Computed values

Q: What does r²SCAN give for NaAg₂ScCl₆ [R3̄] (-2% [11̄00] uniaxial strain)?
A: The lowest Γ-point phonon frequency excluding acoustic modes (imaginary reported as negative) is 33.37 1/cm, the average high-frequency dielectric constant is 3.459 and the zero-frequency electronic refractive index (directional average) is 1.860.

Task: estimate the r2SCAN+D3(BJ)-ATM result for Hf₂ZrTiO₈ [Cmm2].
Answer: lowest Γ-point phonon frequency excluding acoustic modes (imaginary reported as negative) 79.63 1/cm, average high-frequency dielectric constant 5.024 and zero-frequency electronic refractive index (directional average) 2.241

Q: What does GGA-PBEsol give for MgNb₂Si₂ [P4/mbm]?
A: The electron-phonon resistivity at 300 K is 31 μΩ·cm.

Task: estimate the SCAN result for β-MgAgSb (+2.25% biaxial (100) strain at constant perpendicular cell length).
Answer: density of electronic states g(E) within roughly 0.2 eV on either side of the Fermi level 0.128 states/eV per atom, E_strain 9.647 meV/atom and average in-plane stress (σ_xx + σ_yy)/2 (tensile > 0) 3.059 GPa

Q: What does SCAN+rVV10 give for VWN₂ [Pmm2]?
A: The density of electronic states g(E) within roughly 0.2 eV on either side of the Fermi level is 0.447 states/eV per atom and the mean magnitude of the group velocity on the Fermi surface is 4.096 10⁵ m/s.

Task: estimate the HSE result for SrCaAg2Au2Si4 [C222].
Answer: calculated band-gap energy 0.0 eV

Q: What does r2SCAN+SOC give for Sn₂Si₇C [R3m] (+1.5% biaxial (0001) strain at constant perpendicular cell length)?
A: The density of electronic states g(E) within roughly 0.2 eV on either side of the Fermi level is 0.061 states/eV per atom.

Task: estimate the B3LYP result for In₂C₃N₆ [C2/m].
Answer: calculated band-gap energy 2.8 eV

Q: What does GGA-PBEsol give for Ga₃AlN₂P₂ [P3m1] (at the lattice parameters of Ga₃AlN₂As₂) (remark: without LO-TO splitting)?
A: The highest Γ-point phonon frequency is 555 1/cm.

Task: estimate the MACE-MPA-0 (machine-learned potential) result for InGa₂AlSb₄ [C2/m] (remark: without LO-TO splitting).
Answer: highest Γ-point phonon frequency 207 1/cm

Q: What does r²SCAN give for Hf₄GaP [I422]?
A: The calculated band-gap energy is 0.0 eV.

Q: What does HSE give for BeCdGeS3O [P1]?
A: The calculated band-gap energy is 3.0 eV.

Task: estimate the HSE result for TaCrSiC₃ [P3m1].
Answer: lowest Γ-point phonon frequency excluding acoustic modes (imaginary reported as negative) 89.79 1/cm

Task: estimate the r²SCAN result for Ta₆VCr₂Co₃ [Immm] (remark: doubtful).
Answer: volume 15 Å3/atom

Q: What does SevenNet-0 (machine-learned potential) give for Cu₂InGaSe₂S₂ [Fmm2] (ε = -2.25% along [010], all other strain components zero)?
A: The E_strain is 3.596 meV/atom and the σ_uniaxial (tensile > 0) is -2.354 GPa.

Q: What does HSE give for AlB₄N₅ [I4̄m2] (+2% [110] uniaxial strain)?
A: The calculated band-gap energy is 4.6 eV.

Task: estimate the BEEF-vdW result for KPdO6Br [P312].
Answer: calculated direct band gap 1.305 eV

Q: What does HSE give for Rb₂ZrCl₄Br₂ [I4/mmm]?
A: The calculated band-gap energy is 4.3 eV.
Experiment gives Rb2ZrCl4Br2 (alloy, Fm-3m) an optical gap of 3.78 eV (optical band gap).

Task: estimate the PET-OMat-S (machine-learned potential) result for Ag₃Co [I4/mmm] (remark: not the ground state).
Answer: incompressibility 96 GPa

Task: estimate the DFT-LDA result for AuInGe [F4̄3m].
Answer: enthalpy of formation 0.1 eV per atom

Q: What does HSE give for ScZr3C [Pm-3m]?
A: The volume is 20 Å3/atom.

Q: What does PET-OMAD-S (machine-learned potential) give for Ca₂AgInSe₄ [I4̄2m]?
A: The arithmetic mean of the Voigt and Reuss shear moduli is 4.32 GPa, the Young's modulus (Voigt–Reuss–Hill average) is 12.52 GPa, the C11 is 45.49 GPa, the C12 is 39.91 GPa, the C13 is 36.37 GPa and the C33 is 46.20 GPa.

Task: estimate the r2SCAN+D3(BJ) result for HfNI [P4/nmm].
Answer: volume 22 Å3/atom

Task: estimate the rVV10 result for WNb₃SSe₇ [P3m1].
Answer: lowest Γ-point phonon frequency excluding acoustic modes (imaginary reported as negative) 10.95 1/cm

Task: estimate the HSE result for Hf₃TiRh₄Sb₄ [P4̄3m].
Answer: calculated band-gap energy 1.5 eV

Task: estimate the vdW-DF3-opt2 result for Cu₂Sc₂S₃Te [C2].
Answer: enthalpy of formation -1.2 eV per atom

Task: estimate the HSE result for BiPO₄ [Cmcm].
Answer: calculated band-gap energy 5.1 eV
Measurements on BiPO4 (P21/c) find a band gap of 3.87 eV (powder, diffuse reflectance).

Q: What does r²SCAN give for kesterite Cu₂ZnSnSe₄ [I4̄] (under biaxial strain of -1% in the (001) plane)?
A: The E_strain is 1.067 meV/atom and the average in-plane stress (σ_xx + σ_yy)/2 (tensile > 0) is -0.755 GPa.

Q: What does r²SCAN give for Ba₂Au₄ZnGaIn₂ [C222] (under biaxial strain of -1% in the (001) plane)?
A: The density of electronic states g(E) within roughly 0.2 eV on either side of the Fermi level is 0.530 states/eV per atom, the E_strain is 0.625 meV/atom and the average in-plane stress (σ_xx + σ_yy)/2 (tensile > 0) is -0.465 GPa.

Task: estimate the r2SCAN+rVV10 result for MgSrF₂ [R3̄m].
Answer: enthalpy of formation -2.5 eV per atom

Task: estimate the HSE result for NbNi₄Al₅ [P4/mmm].
Answer: calculated band-gap energy 0.0 eV

Q: What does GGA-PBEsol give for CaGaAlSe₂S₂ [P2₁] (+1.6% biaxial (010) strain at constant perpendicular cell length)?
A: The lowest Γ-point phonon frequency excluding acoustic modes (imaginary reported as negative) is 21.67 1/cm.